Sn5Te6 in No. 12 by HSE06 -> volumetric mass density 6.29 g/cm³, energy above the lowest-energy combination of other phases 26 meV per atom
Hg2CdS3 in Cc by evGW0 -> computed VBM–CBM gap 0.9 eV
ZnV3O7 in No. 62 by r²SCAN+U -> computed smallest direct band-gap energy E_g,dir 1.82 eV
Bi3SbTe2 in C2/c, (22-1) surface by r²SCAN+rVV10 -> surface energy per unit area 0.4 J/m²
Hf2NiAl3(11-20) in No. 166 by r2SCAN -> vacuum work function 4.2 eV
AgCdAlTe3 in No. 8 by HSE06 -> computed smallest direct band-gap energy E_g,dir 1.29 eV
MgV2O6 in No. 15 by r²SCAN+U, harmonic -> lowest q = 0 optical phonon wavenumber at the r2SCAN+U level (negative for an unstable mode) 75 1/cm, ω_max(Γ) (r2SCAN+U, no LO-TO splitting) 993 1/cm, lowest phonon frequency at cell-doubling wave vectors (r2SCAN+U, negative if imaginary) 31 1/cm, largest imaginary phonon frequency (r2SCAN+U, reported as negative, 0 if none) 0 1/cm, upper limit of the r²SCAN+U phonon spectrum 1054 1/cm, mean phonon wavenumber at the r²SCAN+U level 415 1/cm [measured: MgV2O6 (C2/m): highest zone-centre phonon = 925 cm⁻¹ (powder, Raman)]
Y2Rh9B6 in No. 191 by r2SCAN -> modulus of rigidity (G) 109 GPa, elastic modulus 281 GPa
InS(211) in No. 139 by r2SCAN -> surface energy per unit area 0.3 J/m²
Lu2SiI2 in R-3m by r²SCAN+D4 -> formation enthalpy -1.2 eV/atom
Mg4Sb2O9 in No. 165 by DD-r²SCANH with spin-orbit coupling -> computed VBM–CBM gap 6.5 eV
Mg2TiIn4 in No. 65 by isotropic Eliashberg theory in PBEsol -> isotropic Migdal–Eliashberg critical temperature 1.4 K
BaRhIn2 in Cmcm by r2SCAN -> volumetric mass density 7.46 g/cm³, energy above the lowest-energy combination of other phases -13 meV per atom, cohesive energy of the solid 3.65 eV/atom, density of states at the Fermi level 0.45 per eV per atom
Ta4Nb2C5 in No. 12 by r2SCAN -> r2SCAN electron-phonon resistivity at room temperature in the lowest-resistivity direction 29.39 μΩ cm, r2SCAN electrical resistivity anisotropy ratio (max/min) 1.50, Ziman resistivity ρ_e-ph at T = 77 K (r²SCAN) 3.92 μΩ cm, phonon-limited (1/ρ)(dρ/dT) at room temperature from r2SCAN 0.434 % per K, τ_Drude (300 K, r2SCAN) 9.7 fs, r2SCAN plasma frequency 3.84 eV
Bi3GeSe6 in No. 146 by rev-vdW-DF2 -> mean atomic volume 29 Å^3/atom
β-SrCN2 by HSE06 -> mean atomic volume 17 Å^3/atom [measured: volume = 17.12 Å³/atom (293 K, diffraction)]